Calculated properties

* Cs2CuScCl6 (cesium copper scandium chloride) (space group Fm-3m): r2SCAN+rVV10 V/N 25.7 Å³ per atom
* CrVO4-type thallium(III) phosphate: DFT-r2SCAN V/N 13.1 Å³ per atom [observed: volume 12.73 Å³/atom (diffraction)]
* BeHfN2 (space group P21/c): DFT-r2SCAN V/N 9.8 Å³ per atom
* dibromogermane (space group P2_1): rev-vdW-DF2 V/N 22.1 Å³ per atom
* Sc3Cu2AuSi3 (scandium copper gold silicide) (space group P-62m): DFT-r2SCAN V/N 16.3 Å³ per atom
* Sm4N2S3 (space group C2/m): r2SCAN+rVV10 V/N 22.5 Å³ per atom [observed: volume 22.37 Å³/atom (diffraction)]
* Na2TiSe3 (sodium titanium selenide) (space group C2/m): HSE06+D3 V/N 20.9 Å³ per atom
* Ba2ScRuO6 (space group Fm-3m): r2SCAN+rVV10 V/N 13.4 Å³ per atom
* KPtIO6 (space group P312): DFT-r2SCAN V/N 15.6 Å³ per atom
* NaOCN (space group P213): DFT-PBE V/N 18.6 Å³ per atom
* CoFe3O6 (cobalt iron oxide) (space group R32): r2SCAN+U V/N 9.9 Å³ per atom
* RaZrS3 (space group Pm-3m): r2SCAN+rVV10 V/N 25.6 Å³ per atom
* strontium mononitride (space group Cmce): DFT-r2SCAN V/N 17.9 Å³ per atom
* Nb7Sb (niobium antimonide) (space group Im-3m): DFT-PBE V/N 18.4 Å³ per atom
* GdW2N4 (gadolinium tungsten nitride) (space group Pmm2): DFT-r2SCAN V/N 12.4 Å³ per atom
* CuTaF8 (space group C2/m): DFT-r2SCAN V/N 13.2 Å³ per atom
* magnesium telluromolybdate (space group P2_12_12): r2SCAN+rVV10 V/N 12.9 Å³ per atom [observed: volume 13.12 Å³/atom (296 K, diffraction)]
* Rb2PtN2 (rubidium platinum nitride) (space group Immm): r2SCAN+rVV10 V/N 24.9 Å³ per atom
* LiBiSe2 (lithium bismuth selenide) (space group Fd-3m): HSEsol V/N 23.4 Å³ per atom
* brucite Mg(OH)2 (space group P-3m1): rVV10 V/N 8.2 Å³ per atom [observed: volume 8.20 Å³/atom (diffraction)]
* Ga3Al5O12 (space group R3): DFT-r2SCAN V/N 8.9 Å³ per atom
* CsBeAuS2 (cesium beryllium gold sulfide) (space group Fmmm): HSEsol V/N 24.1 Å³ per atom
* Cs5GdTe4 (cesium gadolinium telluride) (space group I-4): DFT-PBE V/N 57.5 Å³ per atom
* ScV2H7 (scandium vanadium hydride) (space group P4/nmm): DFT-r2SCAN V/N 6.7 Å³ per atom